Calculated properties

Q: What does OFR2 give for Hf3PbO (space group Cmcm)?
A: The cell volume per atom is 18 Å^3/atom.

Q: What does GLLB-SC give for SbAsTe3 (space group P2_1/m, #11)?
A: The calculated VBM–CBM gap is 0.5 eV.

Q: What does BEEF-vdW give for PbGa2 (space group I4/mmm, #139)?
A: The cell volume per atom is 25 Å^3/atom.

Task: estimate the HSE06+D3(BJ) result for C13H10N4O5 (space group C2, #5) (remark: doubtful).
Answer: hole eff. mass (directional harmonic avg.) 3.469 m0

Task: estimate the PBEsol result for BaSr5ZrO8 (space group Immm, #71).
Answer: cell volume per atom 18 Å^3/atom

Q: What does MS2 give for Nb5Ir (space group Cmmm, #65) (under 4 GPa)?
A: The calculated VBM–CBM gap is 0.0 eV.

Task: estimate the TM result for C20H12F2N4O4 (space group C2/c, #15) ((100) biaxial strain, ε = +1.5%) (remark: doubtful).
Answer: hole eff. mass (directional harmonic avg.) 8.979 m0

Task: estimate the GAM result for PdPt6Sn4 (space group P3m1, #156) (remark: doubtful: it includes the strain energy of another functional's geometry).
Answer: ΔEf -0.5 eV/atom

Task: estimate the HSE06 result for Nb4Mn4Ni4Tl3Ga (space group P-43m) (remark: not the ground state).
Answer: calculated VBM–CBM gap 0.0 eV

Q: What does PBEsol give for MgPt5Sn (space group P4/mmm, #123)?
A: The K0 is 189 GPa.

Task: estimate the rVV10 result for C2H10N2OSe3W (space group P2_1/c, #14).
Answer: average electron effective mass 2.76 m0

Task: estimate the LDA result for V2Fe2PtNi3 (space group I4mm) (on the lattice of Mn2Fe2PtNi3).
Answer: magnetic moment per atom 0.7 μB per atom

Task: estimate the LAK result for Sc4LiAg3 (space group P4/mmm, #123) (remark: doubtful: it includes the strain energy of another functional's geometry).
Answer: ΔEf 0.0 eV/atom

Q: What does vdW-DF3-opt2 give for Cd3BiCl3 (space group Pm, #6)?
A: The ΔEf is -0.7 eV/atom.

Q: What does HSE06 give for MnWCo3 (space group Cc) (on the lattice of TaWCo3)?
A: The density of electronic states g(E) within roughly 0.2 eV on either side of the Fermi level is 0.255 states/eV per atom, the electron spin polarization in an energy window around EF is 42.08 % and the maximum spin magnetic moment on a single atom is 3.973 μB.

Q: What does PET-MAD-S 1.6 (machine-learned potential) give for MgNa2SnSe4 (space group I-4, #82)?
A: The ΔEf is -1.1 eV/atom.

Task: estimate the GW (G0W0 from PBE) result for Cs2PdS2 (space group Cmc2_1, #36) ((100) biaxial strain, ε = -1.2%).
Answer: calculated VBM–CBM gap 2.2 eV

Q: What does HSEsol give for Pb2SnSi3C6 (space group P1)?
A: The cell volume per atom is 14 Å^3/atom.

Q: What does HSE06+D3 give for C4H4FN3O (space group P2_1/c, #14) (under 6 GPa)?
A: The longest C bond length in the first coordination shell is 1.409 Å and the dilatation ΔV/V is -18.55 %.

Task: estimate the r2SCAN result for CrPt4CoP (space group P4/mmm, #123) (remark: doubtful).
Answer: Hill-averaged shear modulus GH 77.70 GPa, Young's modulus E in the Hill approximation 207.3 GPa, elastic modulus C11 296.0 GPa, elastic modulus C12 206.2 GPa, elastic modulus C13 141.6 GPa and elastic modulus C33 307.8 GPa

Task: estimate the PET-MAD-S 1.6 (machine-learned potential) result for Pb (space group I4/mmm, #139).
Answer: cell volume per atom 31 Å^3/atom
In the lab, Pb (Fm-3m) shows a volume of 30.33 Å³/atom (diffraction).

Task: estimate the SCAN0 result for CsIF6 (space group R-3m).
Answer: calculated min. direct gap 6.276 eV and median optical transition energy 10.71 eV

Q: What does r2SCAN+rVV10 give for BSe (space group Fmm2, #42)?
A: The energy at which optical absorption first reaches 10 per micrometre is 3.655 eV, the optical reflectivity at a wavelength of 589 nm is 22.18 %, the 589 nm refractive index is 2.780, the extinction coefficient at 589 nm is 0.000, the 193 nm refractive index is 2.495 and the extinction coefficient at 193 nm is 2.659.

Task: estimate the MS0 result for Zr3NbAl2C2 (space group P-3m1) (P-3m1 order with 0% unlike pairs) (remark: doubtful: it includes the strain energy of another functional's geometry).
Answer: ΔEf -0.7 eV/atom